{"formula": "H3PO4", "sg": "P21/c", "xc": "RPBE", "remark": "it relaxed far from the starting structure", "energy of formation [eV per atom]": -1.40, "experimental value": "formation enthalpy = -1279 kJ/mol, or -1.657 eV/atom (monoclinic)"}
{"formula": "Heusler MnRh2Ge", "sg": "Fm-3m", "xc": "rVV10", "volume [Å³ per atom]": 14.2}
{"formula": "hafnium nickel tin half-Heusler", "xc": "vdW-DF-cx", "calculated least direct gap [eV]": 1.10}
{"formula": "orthorhombic ZnGeN2", "sg": "Pna21", "xc": "OFR2", "lattice constant a [Å]": 5.445, "lattice constant b [Å]": 6.414, "lattice constant c [Å]": 5.191, "experimental value": "a = 5.467, b = 6.446, c = 5.191 Å (powder XRD, on the paper's own axes)"}
{"formula": "skutterudite rhodium triantimonide", "case": "r2SCAN-optimized structure", "xc": "HSE06", "calculated band gap [eV]": 0.45}
{"formula": "chalcopyrite FeAgSe2", "case": "r2SCAN-optimized structure", "xc": "G₀W₀@r2SCAN", "calculated band gap [eV]": 1.28, "experimental value": "band gap = 0.23 eV (chalcopyrite)"}
{"formula": "orthorhombic osmium diboride", "xc": "B3LYP", "elastic constant C33 [GPa]": 722, "elastic constant C44 [GPa]": 180, "elastic constant C66 [GPa]": 200}
{"formula": "alpha-dicobalt silicide", "xc": "vdW-DF2", "net moment [μB per atom]": 0.27}
{"formula": "NdFeO3", "sg": "Pnma", "xc": "vdW-DF-cx", "remark": "4f moments left out", "spin moment of Fe [μB]": 3.52, "experimental value": "ordered moment = 4.57 μB (orthorhombic perovskite, powder, for Fe, neutron diffraction)"}
{"formula": "Ni2NbAl", "sg": "Fm-3m", "xc": "optB88-vdW", "net moment [μB per atom]": 0.00}
{"formula": "cubic perovskite thallium manganese chloride", "xc": "BLYP", "spin moment of Mn [μB]": 4.30, "experimental value": "TlMnCl3 (phase not stated): ordered moment = 4.7 μB (for Mn, 77 K)"}
{"formula": "europium hexaboride", "sg": "Pm-3m", "xc": "vdW-DF2", "elastic constant C33 [GPa]": 410, "elastic constant C44 [GPa]": 69.3, "elastic constant C66 [GPa]": 69.3, "experimental value": "C44 = 60 GPa (single crystal, 200 K, ultrasonic)"}
{"formula": "chalcopyrite copper gallium telluride", "xc": "PBEsol, Reuss's bound at 300 K, on the crystal relaxed again in that", "bulk modulus [GPa]": 54, "experimental value": "bulk modulus = 44 GPa (chalcopyrite)"}
{"formula": "B2 RhSc", "xc": "r2SCAN0", "energy of formation [eV per atom]": -1.33, "experimental value": "formation enthalpy = -189 kJ/mol, or -0.9794 eV/atom (powder, direct synthesis calorimetry)"}
{"formula": "rock-salt lithium chloride", "xc": "HSE06+D3", "TO phonon at Γ [cm⁻¹]": 224, "experimental value": "zone-centre TO phonon = 191 cm⁻¹ (table mostly at 300 K)"}
{"formula": "cubic Laves phase Cr2Nb", "xc": "vdW-DF-cx", "elastic constant C33 [GPa]": 328, "elastic constant C44 [GPa]": 67.3, "elastic constant C66 [GPa]": 67.3}